Q: What does r2SCAN+rVV10 give for C₅H₃CuIN₃S (space group #14)?
A: The mean Bader charge (Cu) is 0.70 e, the mean Bader charge (C) is 0.53 e, the mean Bader charge (N) is -1.33 e, the mean Bader charge (H) is 0.10 e, the mean Bader charge (S) is 0.14 e and the mean Bader charge (I) is 0.19 e.

Q: What does r2SCAN+rVV10 give for C₁₁H₁₇NO₃S (space group #2)?
A: The field gradient Vzz (N) is -10.1 ×10²¹ V/m², the field gradient's asymmetry (N) is 0.40, the quadrupole coupling size (N) is 4.97 MHz, the highest NQR line (N) is 4.22 MHz, the field gradient Vzz (S) is 2.45 ×10²¹ V/m² and the field gradient's asymmetry (S) is 0.57.

Q: What does r2SCAN shifted to the HSE06 gap give for BaMg₂(AsO₄)₂ (space group #148)?
A: The refractive index at 589 nm (across c) is 1.74 and the refractive index at 589 nm (along c) is 1.73.

Task: estimate the r2SCAN result for LaYAgGa (space group #216).
Answer: elastic constant (C11) 93.0 GPa, elastic constant (C12) 47.6 GPa and elastic constant (C44) 27.2 GPa

Task: estimate the r2SCAN shifted to the HSE06 gap result for BiScO₃ (space group #62).
Answer: refractive index at 589 nm (along a) 2.37, refractive index at 589 nm (along b) 2.34 and refractive index at 589 nm (along c) 2.30

Q: What does HSE06 give for rutile PtO2 (space group P42/mnm)?
A: The calculated least direct gap is 0.65 eV, the calculated band gap with spin-orbit coupling is 0.74 eV and the calculated least direct gap with spin-orbit coupling is 0.74 eV.
In the lab, PtO2 (P-3m1) shows a band gap of 1.8 eV (nanostructure, quoted from Jin et al.).

Task: estimate the r2SCAN result for SrPd2Sn (space group Pnma).
Answer: electrons per atom (filled shells, Pd 4d) 9.5, band centre from the Fermi level (filled shells, Pd 4d) -2.77 eV, electrons per atom (filled shells, Sn 5s) 1.5, band centre from the Fermi level (filled shells, Sn 5s) -7.65 eV, electrons per atom (filled shells, Sn 5p) 3.1 and band centre from the Fermi level (filled shells, Sn 5p) -2.62 eV

Q: What does r2SCAN+rVV10 give for KAg2Cl3 (space group Cmcm)?
A: The volume is 28 Å³/atom.